Calculated properties

Q: What does HSE06@PBE give for the aluminum tantalate (001) surface [P2/c, monoclinic] (4.9 Å slab)?
A: The computed bandgap is 4.58 eV.

Task: estimate the HSE06@PBE result for the (11-20) surface of CaHCl [P63/mmc] (3.8 Å film).
Answer: computed bandgap 4.61 eV

Task: estimate the LDA result for Sc3Ga2N5 [C2/m, monoclinic].
Answer: computed bandgap 1.00 eV

Q: What does PBE give for the NiAs-type nickel antimonide (10-10) surface (3.4 Å slab)?
A: The computed bandgap is 0.00 eV.

Q: What does WC give for the ZnSnAsP (010) surface [Cc, monoclinic] (8.1 Å slab)?
A: The computed bandgap is 0.65 eV.

Q: What does PBEsol give for the SrCuMnAs2 (100) surface [I-4m2, tetragonal] (8.1 Å slab)?
A: The computed bandgap is 0.00 eV.

Q: What does PW91 give for vanadium-gallium [Cmmm, orthorhombic]?
A: The computed bandgap is 0.00 eV.
As measured, V3Ga (phase not stated) has a band gap of 0 eV (a metal, no gap).

Task: estimate the HSE06@PBE result for the In2AlPAs2 (010) surface [Imm2, orthorhombic] (12.5 Å slab).
Answer: computed bandgap 1.67 eV

Q: What does HSE06@PBE give for HfZr2SSe5 [Cm, monoclinic]?
A: The computed bandgap is 1.02 eV.

Task: estimate the HSE06@PBE result for a (100)-oriented film of Mg3ZnO4 (roughly 8 Å in thickness, outermost Mg sites occupied by Sn).
Answer: computed bandgap 2.08 eV

Q: What does PBEsol+D3(BJ) give for a freestanding sheet of GaSbTe3 [R3m, rhombohedral] (1L)?
A: The computed bandgap is 0.00 eV.

Q: What does PBE give for Ag2S [Cmcm]?
A: The computed bandgap is 0.87 eV.
Measurements on Ag2S (α, monoclinic) find a band gap of 1.0 eV (298 K, approximate value).

Q: What does HSE06 give for the Pb6S5Se (10-10) surface [P-3m1, trigonal] (10.9 Å slab)?
A: The computed bandgap is 1.28 eV.

Q: What does PBE give for C15 LaPt2?
A: The computed bandgap is 0.00 eV.
When LaPt2 (Fd-3m) is measured, the band gap is 0 eV (a metal, no gap).

Q: What does GW (G0W0@PBEsol) give for rock-salt calcium selenide [Fm-3m, cubic]?
A: The computed bandgap is 3.44 eV.
Experiment gives it a band gap of 3.85 eV.

Task: estimate the HSE06 result for the HgCdSeTe (11-20) surface [R3m, rhombohedral] (4.6 Å slab).
Answer: computed bandgap 2.31 eV